Simulation summary

formula; symmetry; system; experiment; functional; remark; EA [eV]
BN; Fmm2; ultrathin sheet, 1L; BN (cubic, F-43m): electron affinity -0.3 eV; optB88-vdW; -; 1.3
LiO2Sb; P4mm; ultrathin sheet, 3-layer slab; -; rVV10; doubtful; 3.5
AlGaN2(11-20) surface; P3m1; slab thickness = 4.7 Å; -; DFT (PBEsol); -; 3.9
wurtzite BP(10-10) surface; -; slab thickness = 8.3 Å; -; r2SCAN meta-GGA; -; 4.4
orthorhombic GeMgN2(010) surface; Pna21; slab thickness = 16.6 Å; -; DFT (PBE); -; 3.3
greenockite (CdS); -; (10-10) face, slab thickness = 7.3 Å; CdS (P63mc): electron affinity 4.5 eV (approximate value); PBE+D3(BJ); -; 4.3
As3In5P2(11-20) surface; R3m; slab thickness = 8.6 Å; -; DFT (PBE); -; 4.1
Cl2Pb(110) surface; Fm-3m; slab thickness = 9.8 Å; -; RPBE; -; 3.0
PbCaO2; Pmma; (100) surface, 9.8 Å film; -; DFT (PBE); -; 2.1
CdHgZn2S4; Cm; (010) surface, 7.9 Å film; -; DFT (PBEsol); -; 4.2
hexagonal SZn(10-10) surface; -; slab thickness = 6.6 Å; SZn (phase not stated): electron affinity 3.9 eV (300 K); HSE06@PBE; -; 3.2
InAlO3; C2/m; (100) surface, 12.6 Å film; -; PBE0@PBE; -; 3.4
Na2Te; -; (110) film, about 8 Å thick, with Li for the outermost Na; -; HSE06@PBE; -; 2.7
beta-ClNZr; -; ultrathin sheet, 1L; -; rev-vdW-DF2; -; 5.0
TaSiC2; R3m; (11-20) surface, 6.4 Å film; -; r2SCAN meta-GGA; -; 4.1
HfSSe; P3m1; ultrathin sheet, 2-layer slab; -; r2SCAN+rVV10; doubtful; 5.1
MgZnO2; R3m; (11-20) surface, 4.8 Å film; -; DFT (PBE); -; 3.4
ferroelectric LiNbO3(11-20) surface; -; slab thickness = 7.8 Å; LiNbO3 (R3c): electron affinity 1.5 eV; DFT (PBE); -; 4.1
Bi4SeTe5; -; neutral Te vacancy defect (site 2 of 3) in a sheet, supercell size: 20 atoms; -; DFT (PBE); doubtful; 4.3
Lu2Se3; Immm; (010) surface, 8.3 Å film; -; r2SCAN meta-GGA; -; 3.7
zinc-blende GeSi(110) surface; -; film thickness: 7.8 Å, termination: H; -; DFT-LDA; -; 3.5
Cu2S3Sn(010) surface; Cc; slab thickness = 11.4 Å; -; r2SCAN meta-GGA; -; 4.8
orthorhombic CaH2(010) surface; -; slab thickness = 7.1 Å; -; HSE06 hybrid DFT; doubtful: the step to a band edge, which was taken from another method's bands, may not hold here; 1.1
InP(110) surface; -; slab thickness = 12.4 Å; electron affinity 4.4 eV ((110) face, derived from the photoelectric threshold); DFT-LDA; -; 4.3
ClIn(001) surface; Cmcm; slab thickness = 15.8 Å; -; r2SCAN meta-GGA; -; 3.3
AlN2Sc(110) surface; P4/mmm; slab thickness = 8.6 Å; -; DFT (PBE); -; 2.3
GaInSb2(11-20) surface; P3m1; slab thickness = 6.8 Å; -; r2SCAN meta-GGA; -; 4.4
H2Sr(111) surface; Fm-3m; slab thickness = 10.2 Å; -; DFT (PBE); -; 2.5
wurtzite AlSb(11-20) surface; -; slab thickness = 10.9 Å; AlSb (zincblende, F-43m): electron affinity 3.65 eV; HSE06@PBE; -; 3.7
Sc2Se2Te; -; neutral Se vacancy defect (6-fold site) in a sheet, supercell size: 35 atoms; -; DFT (PBEsol); doubtful; 4.9
Hf2S6Zr; C2/m; ultrathin sheet, 1L; -; PBE+D3(BJ); -; 5.2
AlP; -; thin (110)-oriented layer, ~10 Å thick; -; r2SCAN meta-GGA; -; 4.7